DFT results

| Compound | Space group | Functional | Remark | Result | experiment |
|---|---|---|---|---|---|
| CrNbF6 | P-1 | r²SCAN+U | the magnetic order is undecided | largest atomic moment 3.12 μB; magnetisation 0.00 T; lead of parallel spins over the best other order -0.9 meV per magnetic atom | - |
| cadmium technetium oxide Cd2TcO4 | Pbam | r2SCAN | - | largest atomic moment 1.76 μB; magnetisation 0.00 T; lead of parallel spins over the best other order -12 meV per magnetic atom | - |
| RbMoO5PCl | P4/nmm | r2SCAN | - | largest atomic moment 0.40 μB; magnetisation 0.07 T; lead of parallel spins over the best other order 0.0 meV per magnetic atom | ordered moment 0.53 μB (for Mo, at 1.5 K, by neutron diffraction, on a powder) |
| barium manganese iridium oxide BaMnIrO6 | P312 | r²SCAN+U | - | largest atomic moment 2.58 μB; magnetisation 0.00 T | - |
| MnCuSn | P4/nmm | r2SCAN | - | largest atomic moment 4.04 μB; magnetisation 0.91 T; size of the spin polarisation at Fermi level 13 %; lead of parallel spins over the best other order 39.5 meV per magnetic atom | - |
| Cr2SbO6 | P42/mnm | r2SCAN | - | largest atomic moment 2.11 μB; magnetisation 0.63 T; size of the spin polarisation at Fermi level 100 % | - |
| MnZr3N4 | Pm-3m | r2SCAN | - | largest atomic moment 4.00 μB; magnetisation 0.00 T; size of the spin polarisation at Fermi level 0.0 %; lead of parallel spins over the best other order -8.7 meV per magnetic atom | - |
| La2Rh3Ge5 | Ibam | r2SCAN | the magnetic order is undecided | largest atomic moment 0.17 μB; magnetisation 0.00 T; size of the spin polarisation at Fermi level 0.0 %; lead of parallel spins over the best other order -2 meV per magnetic atom | - |
| Li5Fe2Si2O9 | P-1 | r²SCAN+U | - | largest atomic moment 3.63 μB; lead of parallel spins over the best other order -57.3 meV per magnetic atom | - |
| Cr2O3F | P1 | r²SCAN+U | - | largest atomic moment 2.30 μB; lead of parallel spins over the best other order 16 meV per magnetic atom | - |
| EuBeF4 | I41/a | r2SCAN | the magnetic order is undecided | largest atomic moment 6.79 μB; magnetisation 1.10 T; lead of parallel spins over the best other order 0.0 meV per magnetic atom | - |
| MnRh3Si2 | P21/m | r2SCAN | - | largest atomic moment 3.95 μB; magnetisation 0.00 T; size of the spin polarisation at Fermi level 0.0 %; lead of parallel spins over the best other order -37 meV per magnetic atom | - |